Simulation summary

formula & symmetry & system & functional & remark & result & measured \\
\hline
ErNi2ScO5 & P-1, triclinic & - & PET-OMat, harmonic, on a structure that the potential relaxed and DFT didn't & - & frequency of the softest zone-centre optic mode with a machine-learning interatomic potential (negative when imaginary) 43 cm^-1; ω_max(Γ) (MLIP, no LO-TO splitting) 622 cm^-1; lowest phonon frequency at cell-doubling wavevectors from a machine-learning potential (negative if imaginary) 22 cm^-1; MLIP minimum phonon frequency ω_min (negative if imaginary, otherwise 0) 0 cm^-1; highest phonon wavenumber calculated with a machine-learning force field 648 cm^-1; average phonon frequency from a machine-learning interatomic potential 315 cm^-1 & - \\
ReCoCu2AuGe & Cm, monoclinic & - & r²SCAN & - & ρ_calc 12.87 g/cm³; decomposition energy (negative if stable) 78 meV atom⁻¹; cohesive energy (E_coh) 4.54 eV per atom; DOS(E_F) 0.38 per eV per atom & - \\
Mn2NiCuAl2 & C2/m & - & r²SCAN & - & heat of formation -0.31 eV per atom & - \\
ZrOSe & Pnma & - & r2SCAN+rVV10 & - & G-modulus 59 GPa; Young's modulus 149 GPa & - \\
CoAl3O6 & R32, rhombohedral & - & r2SCAN+U & - & heat of formation -2.83 eV per atom & - \\
Fe2PdS4 & Cmmm, orthorhombic & - & r2SCAN+rVV10 & - & net spin moment 0.13 μB per atom & - \\
BaSr2Mn4Cd2As4 & I4/mmm, tetragonal & - & r²SCAN & - & B_0 44 GPa & - \\
Cu8In6RhSnO16 & R-3m, rhombohedral & - & r²SCAN & - & net spin moment 0.00 μB per atom & - \\
ZrNbMn4 & R3m, rhombohedral & - & r2SCAN+rVV10 & - & net spin moment 0.76 μB per atom & - \\
PbSb2Te4 & P-3m1, trigonal & NSP calculation & r²SCAN & - & ρ_calc 6.66 g/cm³; cohesive energy (E_coh) 2.65 eV per atom; DOS(E_F) 0.002 per eV per atom & - \\
Cu20Zn3Be7O40 & P3m1, trigonal & - & r²SCAN & the magnetic order is undecided & maximum local magnetic moment 1.00 μ_B; energy gain of the FM state over the most stable alternative spin configuration -40 meV per magnetic atom & - \\
MgNiSi2O6 & P2_1/c, monoclinic & - & r2SCAN+U & - & G-modulus 76 GPa; Young's modulus 189 GPa & - \\
ScSbF6 & P1, triclinic & - & r2SCAN+rVV10 & - & ρ_calc 3.93 g/cm³; decomposition energy (negative if stable) 19 meV atom⁻¹; cohesive energy (E_coh) 4.92 eV per atom & - \\
Mg4CoFe10O20 & C2/c, monoclinic & - & r2SCAN+U & - & net spin moment 0.09 μB per atom & - \\
Fe4Ge3 & C2/m & - & r²SCAN & the magnetic order is undecided & maximum local magnetic moment 2.64 μ_B; volume magnetization μ_0M 0.02 T; abs((N_↑ − N_↓)/(N_↑ + N_↓)) at E_F 7 %; energy gain of the FM state over the most stable alternative spin configuration -22 meV per magnetic atom & - \\
VGe & P2_13, cubic & - & r2SCAN+DMFT at 600 K with a fixed double counting, paramagnetic & - & PM-state E_gap (DMFT) 0.0 eV; m*/m_DFT from DMFT 1.26; Sommerfeld constant per formula unit calculated within DMFT 2.8 mJ/(mol K²); DMFT instantaneous local magnetic moment 1.86 μ_B; local magnetic moment at long times in dynamical mean-field theory 0.17 μ_B & - \\
B4C (tetraboron carbide) & Cm, monoclinic & - & r²SCAN & - & G-modulus 212 GPa; Young's modulus 494 GPa & B4C (R-3m): Young's modulus 448 GPa (ceramic, hot pressed); B4C (rhombohedral, R-3m): shear modulus 185 GPa \\
YZrIrO6 & Pbca, orthorhombic & - & r²SCAN & - & net spin moment 0.00 μB per atom & - \\
TiTa3C & P2_1/m, monoclinic & - & r²SCAN & - & mean atomic volume 15.4 Å3/atom & - \\
LaCoInO5 & P21/c & - & r2SCAN+U & - & mean atomic volume 13.8 Å3/atom & - \\
ScAlO3 & P63/mmc & - & r2SCAN+U & - & net spin moment 0.00 μB per atom & - \\
FeSi (iron monosilicide) & P2_1/c, monoclinic & (001) facet & r²SCAN & - & surface energy per unit area 1.95 J m⁻² & - \\
ZrNb2O5 & R-3, rhombohedral & - & r²SCAN & - & mean atomic volume 13.6 Å3/atom & - \\
CaFeO2 & I4_1/amd, tetragonal & - & r2SCAN+U & - & net spin moment 0.00 μB per atom & - \\
L10 iron platinum & P4/mmm, tetragonal & double counting: fixed, bands: pbesol, kelvin: 600 & PBEsol+DMFT at 600 K with a fixed double counting & - & percentage of magnetic-ion-derived states at the poorer edge of the DMFT gap E_g, reported as 0 if E_g is zero or set by a wide band 0.00 %; average long-lived magnetic moment of the Fe atoms from DMFT 2.66 μ_B & - \\
Sr8ScAl3Ru4O24 & Pm-3m, cubic & - & r2SCAN+U & - & ρ_calc 5.70 g/cm³; decomposition energy (negative if stable) 15 meV atom⁻¹ & - \\
FeSiP3O11 & R-3c, rhombohedral & - & r2SCAN+U & - & mean atomic volume 12.3 Å3/atom & volume 12.10 Å³/atom (diffraction) \\
Li8LuScTi4Te13 & P3m1, trigonal & - & r²SCAN & the magnetic order is undecided & maximum local magnetic moment 1.04 μ_B; volume magnetization μ_0M 0.07 T; abs((N_↑ − N_↓)/(N_↑ + N_↓)) at E_F 84 %; energy gain of the FM state over the most stable alternative spin configuration 0.0 meV per magnetic atom & - \\
BaSrMgWO6 & F-43m, cubic & - & r²SCAN & - & ρ_calc 6.82 g/cm³; decomposition energy (negative if stable) 11 meV atom⁻¹; cohesive energy (E_coh) 6.06 eV per atom & - \\
HfTi2O6 & P321, trigonal & NSP calculation & r2SCAN+rVV10 & - & calculated band gap 3.27 eV & - \\
La2ZnNiS6 & P4/mnc, tetragonal & - & r2SCAN+rVV10 & - & ρ_calc 5.00 g/cm³; decomposition energy (negative if stable) 237 meV atom⁻¹; cohesive energy (E_coh) 4.72 eV per atom & - \\
La3Ag3Al2 & Pmm2, orthorhombic & - & PET-OMat, harmonic, on a structure that the potential relaxed and DFT didn't & - & frequency of the softest zone-centre optic mode with a machine-learning interatomic potential (negative when imaginary) 12 cm^-1; ω_max(Γ) (MLIP, no LO-TO splitting) 258 cm^-1; lowest phonon frequency at cell-doubling wavevectors from a machine-learning potential (negative if imaginary) -13 cm^-1; MLIP minimum phonon frequency ω_min (negative if imaginary, otherwise 0) -13 cm^-1; highest phonon wavenumber calculated with a machine-learning force field 263 cm^-1 & - \\